Computed values

| Crystal | Space group | System | Method | Remark | Computed band gap [eV] | expt. |
|---|---|---|---|---|---|---|
| trigonal Zn2HgCdS4 | P3m1, no. 156 | (11-20)-oriented surface, 5.9 Å film | HSE06@PBE | - | 3.02 | - |
| orthorhombic Ta2O5 | Cmmm, no. 65 | (110)-oriented surface, 3.7 Å film | PBE | - | 2.88 | bulk Ta2O5 (phase not stated): band gap = 3.85 eV (crystalline) |
| MgZn2O3 | Imm2 | (010) surface, 14.7 Å film | PBE | - | 1.59 | MgZn2O3 (alloy, P63mc): band gap = 3.99 eV (film, optical transmission) |
| Al5Mg | - | film with its surfaces parallel to the (010) planes, about 7 Å thick ({110} on the underlying cubic axes) | PBE+D4 | - | 0.00 | - |
| monoclinic MoW2S4Se2 | Cm, no. 8 | 2D sheet, 1 layer | PBE+D3(BJ) | - | 1.73 | - |
| hexagonal BiCu | P6_3/mmc, no. 194 | (10-10)-oriented surface, 7.5 Å film | PBEsol | - | 0.00 | bulk BiCu (NiAs type, P63/mmc): band gap = 0 eV (a metal, no gap) |
| tetragonal TiZrO4 | I4_1/amd, no. 141 | - | PBE | - | 3.36 | TiZrO4 (alloy, Pbcn): band gap = 3.65 eV (diffuse reflectance at room temperature) |
| AlB2P3 | P3m1 | (11-20) surface, 5.1 Å film | HSEsol | doubtful: the run may have ended in a false, metastable or unconverged electronic or spin state | 0.00 | - |
| beta-Si3N4 | - | - | HSE06@PBE | - | 5.75 | Si3N4 (amorphous): band gap = 5.0 eV (stoichiometric) |
| trigonal Fe4Li4S4Te3Se | P3m1, no. 156 | - | PBEsol | - | 0.00 | - |
| orthorhombic Ti2TaC3 | Immm, no. 71 | (010)-oriented surface, 8.8 Å film | PBEsol | - | 0.00 | - |
| trigonal TiNbN2 | P3m1, no. 156 | (11-20)-oriented surface, 8.0 Å film | r2SCAN | - | 0.00 | - |
| In2GaAlP4 | P3m1 | (11-20) surface, 8.1 Å film | HSE06@PBE | - | 2.44 | bulk Al0.25Ga0.25In0.5P (alloy, F-43m): band gap = 2.25 eV (disordered alloy, at direct-indirect crossover composition) |
| Al2B2P3N | P-6m2 | - | HSEsol | - | 1.57 | - |
| monoclinic AsP | C2, no. 5 | 2D sheet, 2 layers | PBE+D3 | - | 0.33 | bulk P0.5As0.5 (alloy, Cmce): band gap = 0.26 eV (absorption edge from polarised infrared reflection) |
| monoclinic ZrHfO4 | P2_1/c, no. 14 | (001)-oriented surface, 5.3 Å film | HSE06@PBE | - | 5.36 | - |
| LaAlO3 | I4/mcm | - | SCAN | - | 4.05 | LaAlO3 (amorphous): band gap = 5.6 eV |
| monoclinic SnSSe | C2/m, no. 12 | 2D sheet, 1 layer | r2SCAN | - | 1.14 | SnSSe (alloy, P-3m1): band gap = 1.59 eV (nanostructure, diffuse reflectance) |
| Sc4SeS5 | - | 2D sheet | HSEsol | - | 2.08 | - |
| InN | - | (11-20)-oriented surface, 9.0 Å film | PBE | - | 0.40 | bulk InN (P63mc): band gap = 0.7 eV (approximate) |
| MgO | Fm-3m | (110) surface, 10.5 Å film | HSE06 | - | 3.43 | bulk MgO (rock salt, Fm-3m): band gap = 7.7 eV |
| monoclinic BiCdS2Br | C2/m, no. 12 | (100)-oriented surface, 13.3 Å film | HSE06@PBE | - | 1.76 | - |
| Al2SnO5 | Cmcm | - | LDA | - | 3.15 | - |
| monoclinic Nb2PdS3Se3 | Cm, no. 8 | 2D sheet, 2 layers | PBE | - | 0.00 | - |
| ZrHfCl6 | P-31m | - | rev-vdW-DF2 | - | 0.00 | - |
| wurtzite HgS | P6_3mc, no. 186 | - | rSCAN | - | 0.00 | HgS (P3121): band gap = 2.0 eV (red form) |
| monoclinic NbTaS2Se2 | C2/m, no. 12 | 2D sheet, 1 layer | PBE | - | 0.00 | - |
| monoclinic Ge4Se3S | Pm, no. 6 | - | HSE06 | - | 1.32 | GeS0.25Se0.75 (alloy, Pnma): band gap = 1.27 eV (nanostructure, diffuse reflectance) |
| Na2CoFeF6 | C2/m | (110) surface, 8.9 Å film | PBE | doubtful: the gap is so narrow that the bands may be crossed or inverted | 0.11 | - |
| monoclinic Al5Co2 | C2/m, no. 12 | (100)-oriented surface, 12.6 Å film | WC | - | 0.00 | - |
| trigonal PtK2Si2 | P-3m1, no. 164 | - | HSE06 | doubtful: the step to a band edge, which was taken from another method's bands, may not hold here | 0.18 | - |
| TiTa2 | P-3m1 | - | PBEsol | - | 0.00 | - |